1. rutile molybdenum dioxide(100) surface (P4<sub>2</sub>/mnm), film 11.7 angstroms in thickness: SevenNet-0 (machine-learned potential) specific surface energy 1.2 J m-2
2. Co (cobalt), slab cut parallel to the (111) plane, ~8 Å thick, outermost Co replaced by Pd: AM05 electronic density of states near the Fermi level (within about 0.2 eV) 0.869 states/eV per atom, spin polarization near the Fermi level -50.86 %, maximum local spin moment 1.722 Bohr magnetons
3. BaSnF4 (barium tetrafluorostannate) (P4/nmm): PBE+D3(BJ) formation energy from the elements -3.2 eV/atom
4. MgCdSe2 (P3m1), neutral H interstitial, 36-atom cell, from the pure elements: r²SCAN energy of formation 2.2 eV
5. HfPt<sub>2</sub>S<sub>6</sub>, atomically thin sheet: r²SCAN E<sub>vac</sub> − E<sub>VBM</sub> 6.5 eV
6. ZrTiO<sub>4</sub> (zirconium titanate) (I-4m2), Sb at the Ti position, sublattice concentration 1/5: PET-OMat-S+D3(BJ) (machine-learned potential) substitutional energy 5.4 eV
7. WMo<sub>3</sub>Ge<sub>4</sub>Si<sub>4</sub> (P4mm), neutral W-on-Mo antisite (next to 5 Ge and 5 Si), 24-site supercell: PBE electronic density of states near the Fermi level (within about 0.4 eV) 0.203 states/eV per atom
8. C14 Mg2Y (P63/mmc), neutral Y-on-Mg antisite (site 2 of 2), 36-atom cell, Y-rich: PET-OMat-S (machine-learned potential) energy of formation 0.3 eV
9. CsKF<sub>2</sub> (P4/mmm): PBEsol unit-cell parameter a 4.030 angstrom, c-axis length 5.676 angstrom
10. GaAl<sub>3</sub>N<sub>4</sub>(11-20) surface (P3m1), film 6.3 angstroms in thickness: HSE06@PBE E<sub>vac</sub> − E<sub>VBM</sub> 6.7 eV
11. cubic sodium bismuthide(110) surface, film 5.4 angstroms in thickness: HSE06 calculated bandgap energy 0.4 eV; vs experimental value: Na3Bi (P63/mmc): band gap 0.36 eV (film, 1 layer, 5 K, scanning tunnelling spectroscopy)
12. hafnium nickel tin half-Heusler(110) surface, film 4.3 angstroms in thickness: PBE calculated smallest direct gap 0.510 eV
13. MnCo(110) surface (Pm-3m), film 9.9 angstroms in thickness: r²SCAN magnetic moment 2.2 μ_B/atom
14. HfTiGe2Si2 (F222), (110) surface, 8.7 Å film: LDA electronic density of states near the Fermi level (within about 0.2 eV) 0.544 states/eV per atom
15. Ti<sub>3</sub>W<sub>3</sub>Sb<sub>2</sub> (R32), neutral Ti-on-Sb antisite, 32 atoms per supercell, pure elements as reference: PET-MAD-S 1.6 (machine-learned potential) energy of formation 0.4 eV
16. HfWN2 (P-6m2), (11-20) surface, 8.8 Å film: PBE specific surface energy 2.3 J m-2